DFT results

HS in #92 | rev-vdW-DF2 | calculated electronic band gap: 3.29 eV
SnTi3O8 in #71 | DFT-HSE06 | calculated electronic band gap: 3.31 eV
TaMo2VC4 in #160, -1.5% biaxial strain in the (10-10) plane | DFT-PBE | N(E) within ~0.2 eV of EF: 0.496 states/eV per atom | E_strain: 8.886 meV atom⁻¹ | mean in-plane normal stress in the tension-positive convention: -9.490 GPa
ZnMg2O3 in #164, -3.6% uniaxial strain along [0001] | RPBE+D4 | atomic volume: 9.4 Å3/atom
AuLiCl2 in #123 | DFT (LDA) | calculated smallest direct gap: 0.477 eV
SbB2As3 in #187 | PBE+D3(BJ) (remark: doubtful: the k-mesh, or the interpolation on it, may be too coarse) | average nearest-neighbor distance ⟨dNN⟩: 2.198 Å | shortest Sb–neighbor distance in the first coordination shell: 2.618 Å | longest Sb–X distance (X = first-shell neighbor): 2.618 Å
L12 Ni3Mn in #221, -0.75% biaxial strain in the (001) plane | DFT-PBE | net spin moment: 1.23 μ_B/atom; vs measured: unstrained Ni3Mn (Cu3Au type (L1_2), Pm-3m): saturation moment per atom 1.02 μB
ordered SnS0.6Se1.4 in #8, +4.5% shear strain between [010] and [100] | HSE06@PBE | calculated smallest direct gap: 1.245 eV
β-brass (CuZn) in Pm-3m, at 2.5 GPa | DFT-PBE (remark: without LO-TO splitting) | maximum zone-center phonon frequency (no LO-TO splitting): 205 cm^-1
NaKH4N2 in #6, at 1.5 GPa | DFT-PBE | electron effective mass: 0.43 m_0
Sc2Ge2O5 in P-3m1 | LDA (VWN) | calculated electronic band gap: 0.96 eV
Bi3Se4, two-dimensional crystal | DFT (LDA) | work function Φ: 4.78 eV
CaF2 in #62, -1% uniaxial strain along [010] | DFT-PBEsol | electron effective mass: 0.54 m_0
HfN in #194, -0.8% uniaxial strain along [0001] | DFT-PBE | atomic volume: 11.6 Å3/atom; vs measured: unstrained HfN (Fm-3m): volume 11.53 Å³/atom (diffraction)
GaIn5As2P4 in #1, -2% uniaxial strain along [010] | DFT-PBEsol | hole effective mass mh* harmonically averaged over directions: 0.091 m_0 | E_strain: 2.842 meV atom⁻¹ | σ (uniaxial, tension positive): -1.761 GPa
Pt2Ti2GeSi in #160, +1% biaxial strain in the (11-20) plane | DFT-PBEsol | hole effective mass mh* harmonically averaged over directions: 0.678 m_0 | E_strain: 3.031 meV atom⁻¹ | mean in-plane normal stress in the tension-positive convention: 2.817 GPa